First-principles data

According to r²SCAN, a neutral vacancy on the Ni sublattice (V_Ni) in Ni4PtU (F-43m) (Ni-rich) has a ΔEf of 1.4 eV.
At the r²SCAN level, MnFe5Al6 (Cmmm) (no spin) shows an atomic volume of 12 Å3/atom.
At the r²SCAN level, La5Al2 (C2/c) shows an incompressibility of 38 GPa.
According to HSE, Ba2CuIO2 (P21/m) has a theoretical minimum direct energy gap of 3.89 eV and a theoretical band gap with SOC of 3.88 eV.
At the r²SCAN level, LaNiP2Sc (P-3m1) shows an atomic volume of 19 Å3/atom.
According to r²SCAN, Al5C3N (P63/mmc) has a theoretical band-gap energy of 1.8 eV. In the lab, Al5C3N (alloy, P63/mmc) shows a band gap of 2.2 eV.
At the r²SCAN level, CuHf2Pd3 (P4mm) shows an E_f of -0.7 eV atom⁻¹.
According to the study of a defect (r2SCAN, against HSE06's band edges), interstitial F in Cu3PSe4 (Pmn21) has a ΔHf of the defect at EF = E_VBM + Eg/2 in its most favorable growth limit of 1.48 eV and an interstitial formation energy at mid-gap (elemental reference) of -1.78 eV.
At the a search for surface states (r2SCAN) level, PbSb2O6-type SrSb2O6 (P-31m) (remark: may differ on a face or cut of like energy) shows a theoretical extent of unoccupied surface states into the band gap of 0.00 eV, a theoretical extent of occupied surface states into the band gap of 0.30 eV and a theoretical total extent of surface states into the band gap of 0.30 eV.
According to r²SCAN, L21 Cu2GaSc has an E_f of -0.4 eV atom⁻¹.
At the r2SCAN+rVV10 level, In4AsP3 (Amm2) shows a hydrogenic donor binding energy of 4.8 meV, an aB* of a hydrogen-like donor of 114.3 angstrom and an effective static dielectric constant seen by a point charge of 13.2.
According to r²SCAN, CeO3Sr (Pnma) has a net spin moment of 0.0 μB per atom.
According to RPBE, the (10-14) facet of pilsenite (Bi4Te3) (R-3m) has an energy of adsorption of CO (GGA-RPBE) of 0.00 eV.
At the r²SCAN level, NbNi31 (I4/mmm) shows a crystal density of 9.25 g/cc, a decomposition energy (negative if stable) of 28 meV atom⁻¹, an energy of cohesion of 4.72 eV atom⁻¹ and a D(EF) of 1.22 per eV per atom.
At the r2SCAN, against HSE06's band edges level, Be at an interstitial site (Be_i) in Hf7O16Si (P1) shows an EC − ED of 1.11 eV and a deepest defect level measured from the nearest band edge of 1.11 eV.
According to r²SCAN, Cu2S2SiTe2Zn (Fmm2) has an atomic volume of 22 Å3/atom.